With TASK, we obtain for LiScNiSi (F-43m, #216) a computed band gap of 1.0 eV.
Calculations on K3Br2Cl (Cmcm, #63) with r2SCAN meta-GGA yield a computed band gap of 5.1 eV.
With GW (G₀W₀@HSE06), we obtain for In3AlP4 (Pmm2) (on the lattice of In3AlAs4) a computed band gap of 1.3 eV. Experiment gives In3AlP4 (alloy, P63mc) a band gap of 2.05 eV (nanostructure, 300 K, cathodoluminescence).
With DD-RSH-CAM, we obtain for SrCu2S2 (P-3m1, #164) a computed band gap of 2.8 eV.
Calculations on VW2B2 (P4/mbm, #127) with r2SCAN meta-GGA yield a computed band gap of 0.0 eV.
With HSE06 hybrid DFT, we obtain for Zn4Sn3GeN8 (P1) (at 15 GPa) a computed band gap of 2.1 eV.
With HISS, we obtain for Sr2K2NiO2S2 (I4/mmm, #139) (remark: doubtful) a computed band gap of 1.8 eV.
With HISS, we obtain for CaGa2Se2Te2 (Cccm) a computed band gap of 2.1 eV.
Calculations on Ag2ZnBr4 (I-4, #82) (constrained to the Ag2ZnCl4 lattice) with HISS+SOC yield a computed band gap of 3.7 eV.
Calculations on V3MoSi2 (Cmmm, #65) (constrained to the Ti3MoSi2 lattice) with DFT (PBEsol) yield a computed band gap of 0.0 eV.
Calculations on MgLuAlO4 (Imma, #74) (+2% axial strain along [010] at fixed cross-section) with DFT (PBEsol) yield a computed band gap of 2.9 eV.
Calculations on In2S3 (C2/c) with DFT-LDA yield a computed band gap of 0.3 eV. Experiment gives In2S3 (I41/amd) a band gap of 2.12 eV (powder, optical characterisation).
Calculations on Hf5Cd (P4/mmm, #123) with AM05 yield a computed band gap of 0.0 eV.
Calculations on LiYOS (P4/nmm, #129) with mTASK yield a computed band gap of 5.0 eV.
Calculations on MgZnIn (F-43m, #216) with HSE06 hybrid DFT yield a computed band gap of 0.0 eV.
With HSE06 hybrid DFT, we obtain for ZrTa2W3 (P4/mmm, #123) (constrained to the ZrTa2Nb3 lattice) a computed band gap of 0.0 eV.
Calculations on Sr2YSbO6 (C2/m, #12) (constrained to the Sr2ScSbO6 lattice) with DD-RSH-CAM+SOC yield a computed band gap of 8.2 eV.
Calculations on Cu4Si (Im-3m, #229) with HSE06 hybrid DFT yield a computed band gap of 0.0 eV.
With DFT (PBEsol), we obtain for InGaAsSb (P4mm, #99) ((001)-plane biaxial strain: +0.75%) a computed band gap of 0.0 eV.
With optPBE-vdW, we obtain for MgHfPtZn (F-43m) a computed band gap of 0.0 eV.
With r²SCAN+SOC, we obtain for Rh2CuAl9 (P-3m1, #164) a computed band gap of 0.0 eV.
With HISS, we obtain for monoclinic wolframite scandium niobate a computed band gap of 6.1 eV. In the lab, it shows a band gap of 4.8 eV (monoclinic wolframite-type, powder, UV-vis diffuse reflectance).
With HSE06 hybrid DFT, we obtain for Mg2Zn2OTe3 (Cm) a computed band gap of 0.7 eV.
Calculations on rhombohedral lanthanum gallate (R-3c, #167) (under 5 GPa pressure) with HSE06 hybrid DFT yield a computed band gap of 5.8 eV. Experimentally, LaGaO3 (orthorhombic perovskite, Pnma) at ambient pressure has a band gap of 4.4 eV.